{"formula": "NaCd2InTe4", "sg": "I-42m", "xc": "r2SCAN", "clamped-ion permittivity ε∞ computed with the r2SCAN functional": 6.64}
{"formula": "cubic CsFeO2", "xc": "r2SCAN+U", "maximum local moment m_max [μ_B]": 3.64, "saturation magnetic polarisation Js [T]": 0.00, "energy of the lowest non-ferromagnetic order relative to the ferromagnetic state [meV per magnetic atom]": -399, "experimental value": "CsFeO2 (Pbca): ordered moment = 3.9 μB (for Fe, neutron powder diffraction)"}
{"formula": "AgCdGaTe3", "sg": "Cc", "xc": "HSE06", "strongest IR peak position in HSE06 [cm⁻¹]": 176, "HSE06 IIR of the most intense line [km/mol per formula unit]": 141, "total IR intensity per unit volume (HSE06) [km/mol per Å³]": 3.93, "HSE06 intensity of the strongest IR band as a share of the total IR intensity [%]": 18, "HSE06 maximum zone-center phonon frequency without the non-analytical term correction [cm⁻¹]": 216}
{"formula": "KHoW2O8", "sg": "C2/c", "xc": "HSE06", "remark": "4f levels left out", "computed smallest direct band-gap energy Eg,dir [eV]": 5.25, "computed band gap with SOC [eV]": 5.16}
{"formula": "tetragonal TlInTe2", "xc": "HSE06, with r2SCAN's spin-orbit correction", "computed photodiode Eg [eV]": 0.85}
{"formula": "monoclinic ZnWO4", "xc": "HSE06", "lattice thermal conductivity (LTC) along the highest-LTC direction, HSE06-BTE, 300 K [W/mK]": 5.53}
{"formula": "Sr3CaSn4O12", "sg": "Pm", "xc": "HSE06", "V/N [Å³ per atom]": 13.0}
{"formula": "CuGeAsS", "sg": "Pmn2_1", "case": "temperature: 300", "xc": "r2SCAN", "phonon thermal conductivity κph in the direction where it is highest, from the Boltzmann equation with r2SCAN at 300 K [W/mK]": 11.69, "mean κ_lat at 300 K with no phonon–isotope scattering (r2SCAN phonon BTE) [W/mK]": 10.25, "τ_4ph⁻¹/τ_tot⁻¹ for heat-carrying modes (r2SCAN-BTE, T = 300 K) [%]": 11.4, "phonon mean free path at 50% cumulative lattice thermal conductivity at 300 K (BTE, r2SCAN) [nm]": 152.6, "phononic thermal conductivity κph parallel to the crystallographic a axis at 300 K from the BTE at the r2SCAN level [W/mK]": 11.69, "BTE-calculated b-direction phonon thermal conductivity κph at 300 K in r2SCAN [W/mK]": 9.31}
{"formula": "CaFe2O4-type CaGa2O4", "case": "(101) facet", "xc": "r2SCAN+rVV10", "surface energy γ [J/m²]": 1.63}
{"formula": "Y2Au2In", "sg": "P4/mbm", "xc": "r2SCAN", "majority-minus-minority spin polarisation of the current [%]": 0.00, "lowest plasma frequency ωp along any direction [eV]": 3.01, "maximum plasma frequency over all directions [eV]": 5.43, "ρλ product [10⁻¹⁶ Ω m²]": 16.1, "product of bulk resistivity and mean free path along the most favourable axis [10⁻¹⁶ Ω m²]": 9.2, "(ρλ)_max (worst axis) [10⁻¹⁶ Ω m²]": 25.5}
{"formula": "Sc3Al5O12", "sg": "Ia-3d", "case": "(110) facet", "xc": "r2SCAN", "surface energy γ [J/m²]": 2.19}
{"formula": "orthorhombic Ba2In2O5", "xc": "r2SCAN", "net magnetization [Bohr magnetons per atom]": 0.00}
{"formula": "Er2InH2", "sg": "I4/mmm", "xc": "HSE06", "remark": "4f moments left out", "net magnetization [Bohr magnetons per atom]": 0.00}
{"formula": "La2Zn3Ge6", "sg": "Cmcm", "xc": "r2SCAN", "computed energy band gap [eV]": 0.00}
{"formula": "YPdGa", "sg": "Pnma", "xc": "PBEsol", "lowest plasma frequency ωp along any direction [eV]": 2.90, "maximum plasma frequency over all directions [eV]": 4.09, "rms Fermi velocity [10⁵ m/s]": 4.18, "ρλ product [10⁻¹⁶ Ω m²]": 15.7, "product of bulk resistivity and mean free path along the most favourable axis [10⁻¹⁶ Ω m²]": 13.0, "(ρλ)_max (worst axis) [10⁻¹⁶ Ω m²]": 25.1}
{"formula": "Sn5Se4", "sg": "P2_1/c", "xc": "r2SCAN+rVV10 with the gap of HSE06, with independent particles", "Im(ñ) of the film at 193 nm": 2.19, "film refractive index at 193 nm": 1.10}
{"formula": "Al2TeSe2", "sg": "Cc", "xc": "rev-vdW-DF2", "V/N [Å³ per atom]": 27.0}
{"formula": "ZrRhCu2", "sg": "I4/mmm", "xc": "r2SCAN+rVV10", "net magnetization [Bohr magnetons per atom]": 0.00}
{"formula": "MgSnAsP", "sg": "I2_12_12_1", "xc": "r2SCAN+rVV10", "phononic thermal conductivity κph parallel to the crystallographic a axis at 300 K from the BTE at the r2SCAN level [W/mK]": 12.28, "BTE-calculated b-direction phonon thermal conductivity κph at 300 K in r2SCAN [W/mK]": 12.83, "lattice thermal conductivity along the c axis at 300 K (BTE, r2SCAN) [W/mK]": 13.13, "phonon mean free path at 50% cumulative lattice thermal conductivity at 300 K (BTE, r2SCAN) [nm]": 204.4, "mean κ_lat at 300 K with no phonon–isotope scattering (r2SCAN phonon BTE) [W/mK]": 13.13, "τ_4ph⁻¹/τ_tot⁻¹ for heat-carrying modes (r2SCAN-BTE, T = 300 K) [%]": 8.9}
{"formula": "Tb2IrZn", "sg": "P21/m", "xc": "r2SCAN", "remark": "4f moments left out", "net magnetization [Bohr magnetons per atom]": 0.00}
{"formula": "Cu2InAlTe4", "sg": "I-4", "xc": "r2SCAN+rVV10", "phonon thermal conductivity κph in the direction where it is highest, from the Boltzmann equation with r2SCAN at 300 K [W/mK]": 8.50}
{"formula": "TiSn9O20", "sg": "C2/m", "xc": "r2SCAN", "phonon thermal conductivity κph in the direction where it is highest, from the Boltzmann equation with r2SCAN at 300 K [W/mK]": 28.08}
{"formula": "CuZn2AlS4", "sg": "I-4", "xc": "an independent-particle absorption spectrum (r2SCAN+rVV10, shifted to HSE06's gap)", "computed offset of the absorption edge above Eg [eV]": 0.08, "optical birefringence at 589 nm": 0.012, "refractive index at 589 nm": 2.42}
{"formula": "InAsSe", "sg": "Pm", "case": "wavelength: 850, thickness: 600, diameter: 5, bias: 1.2, gap: HSE06, bands: hse06", "xc": "a photodiode's simulation (drift-diffusion, with HSE06's gap and carriers and r2SCAN+rVV10's spectrum)", "QE (λ = 850 nm) [%]": 0.00, "η × f_3dB [GHz]": 0.00}